DFT results

Neutral Si on the Sn site (Si_{Sn}) in orthorhombic SnSiO4 (Cmmm, orthorhombic) (supercell size: 24 atoms) was studied in GGA-PBE, where its calculated widest gap near the Fermi level equals 1.716 eV and its calculated gap between filled and empty levels equals 1.716 eV.

A neutral C interstitial in TaNbS3Se (P3m1) (24-atom cell) was studied in optB88-vdW (remark: doubtful), where its density of states within about 0.4 eV of the Fermi level equals 0.540 states/eV per atom.

Neutral As on the N site (As_{N}) in tetragonal B2NAs (P-4m2, tetragonal) (32 atoms per supercell, pure elements as reference) was studied in r2SCAN+rVV10 (remark: doubtful: it includes the strain energy of another functional's geometry), where its formation energy equals 0.14 eV.

Within r2SCAN+D3(BJ)-ATM, neutral P on the As site (P_{As}) in orthorhombic GaInPAs (Pmm2, orthorhombic) (supercell size: 32 atoms) is found to have a calculated widest gap near the Fermi level of 0.758 eV and a calculated gap between filled and empty levels of 0.758 eV.

Within PET-OMat-S (machine-learned potential), a (10-10)-oriented surface of hexagonal Tl2Ba (P6_3/mmc, hexagonal) (t_film = 9.1 Å) is found to have a surface energy of 0.60 J/m².

Neutral interstitial Y (Y_{i}) in monoclinic Y2LiNaSe4 (C2/m, monoclinic) (32 atoms per supercell, pure elements as reference) was studied in GGA-PBEsol, where its formation energy equals -0.62 eV.

Within PBE+D3(BJ), a sheet of monoclinic Sb4Se3Te3 (Pm, monoclinic) (2-layer) (remark: doubtful: the k-points may have missed a band edge, or a crossing of bands) is found to have a calculated band gap of 0.41 eV. As measured, bulk Sb2Se1.5Te1.5 (alloy) has an optical gap of 0.09 eV (optical properties).

As incorporated on the Te sublattice (As_{Te}) (site 4 of 4) in a sheet of MoWTe4 (12.5% As substitution) was studied in GGA-PBE, where its density of states within about 0.4 eV of the Fermi level equals 0.332 states/eV per atom.

A (0001)-oriented surface of hexagonal Mo3RbTe3 (P6_3/m, hexagonal) (t_film = 4.6 Å) was studied in GGA-PBEsol, where its surface energy equals 0.85 J/m².

Within DFT-LDA, face-centered cubic silver is found to have a density of states within about 0.4 eV of the Fermi level of 0.264 states/eV per atom, a shear modulus (Hill average) of 38.77 GPa, a Young's modulus (Hill average) of 106.3 GPa, an elastic constant C11 of 162.4 GPa, an elastic constant C12 of 125.1 GPa and an elastic constant C44 of 62.96 GPa. When it is measured, the shear modulus is 30 GPa (polycrystal, annealed, commercial purity), the Young's modulus is 82.5 GPa (293 K, isotropic value from measured elastic constants), the C11 is 122 GPa (fcc), the C12 is 93 GPa (cubic, single crystal, 298 K, adiabatic) and the C44 is 46.12 GPa (fcc, single crystal, 300 K).

Within r2SCAN+D3(BJ), neutral interstitial Al (Al_{i}) in tetragonal GaAlAg2Te4 (I-4, tetragonal) (supercell size: 32 atoms) is found to have a calculated widest gap near the Fermi level of 0.983 eV and a calculated gap between filled and empty levels of 0.000 eV.

orthorhombic Zr2SiGe (Pmn2_1, orthorhombic) was studied in optB88-vdW, where its density of states within about 0.2 eV of the Fermi level equals 0.241 states/eV per atom.